- monoclinic BiAl5P4 (#8): r2SCAN+rVV10 magnetic moment 0.0 μB per atom
- In2O (Imma): r2SCAN density 6.06 g/cm³, cohesive energy 3.55 eV/atom, states at Fermi level 0.07 per eV per atom; vs experimental value: In2O (phase not stated): density 6.99 g/cm³
- tetragonal Y2Si (#139): r2SCAN computed band gap 0.0 eV
- monoclinic RuMg3O5 (#12): r2SCAN magnetic moment 0.0 μB per atom
- tetragonal V12Nb4SiB9 (#124): r2SCAN magnetic moment 0.0 μB per atom
- monoclinic NbPdAgO4 (#9): r2SCAN magnetic moment 0.0 μB per atom
- clinoenstatite (MgSiO3) (P21/c): r2SCAN formation energy -3.1 eV per atom; vs experimental value: formation enthalpy -1550 kJ/mol (298 K, Kubaschewski's thermochemical tables)
- monoclinic Pd3Mn2Li (#10): r2SCAN largest atomic moment 4.12 μB, magnetisation 0.00 T, size of the spin polarisation at Fermi level 0.00 %, lead of parallel spins over the best other order -89 meV per magnetic atom
- triclinic Fe22Ni7O40 (#2): r2SCAN+U computed least direct gap 2.31 eV
- monoclinic RuFeLaSrO6 (#4): HSE06 computed band gap 1.0 eV
- monoclinic NiHg2CuO4 (#13): r2SCAN formation energy -0.6 eV per atom
- trigonal In2Pt5Ba (#164): r2SCAN volume 21 Å³ per atom
- tetragonal Rh3Sc2Ca(001) surface (#123): r2SCAN surface energy 1.2 J/m²
- Ba2TeSe (R-3m): r2SCAN+rVV10 shear modulus 21 GPa, Young's modulus 52 GPa
- rhombohedral TaTi2N2 (#166): r2SCAN volume 12 Å³ per atom
- cubic RuMnSrKO6 (#216): r2SCAN gain of the lowest order found, collinear or not, over the try's own 0.0 meV per magnetic atom, gain of a non-collinear order with the crystal held 0.0 meV per magnetic atom, gain of a non-collinear order over the lowest collinear one 0.0 meV per magnetic atom, gain of a non-coplanar order over the lowest flat or collinear one 0.0 meV per magnetic atom, lead of the lowest order, collinear or not, over parallel spins 202 meV per magnetic atom, magnetisation with spins free to turn 0.01 T
- orthorhombic In2CdPt (#63): r2SCAN formation energy -0.4 eV per atom
- rhombohedral Co2Mn2Si (#166): r2SCAN bulk modulus 160 GPa
- monoclinic MnSb2Se5 (#11): r2SCAN+rVV10 largest atomic moment 3.42 μB, magnetisation 0.17 T, size of the spin polarisation at Fermi level 75 %, lead of parallel spins over the best other order 5 meV per magnetic atom
- GeTcO4 (Pmn21): HSE06 volume 10 Å³ per atom
- cubic CuCoFe2 (#225): r2SCAN volume 12 Å³ per atom
- monoclinic IrZrYO6 (#9): r2SCAN magnetic moment 0.0 μB per atom
- monoclinic HgAgCaNaAs2 (#11): PBEsol magnetic moment 0.0 μB per atom
- triclinic Sn4Fe3V3 (#1): r2SCAN volume 17 Å³ per atom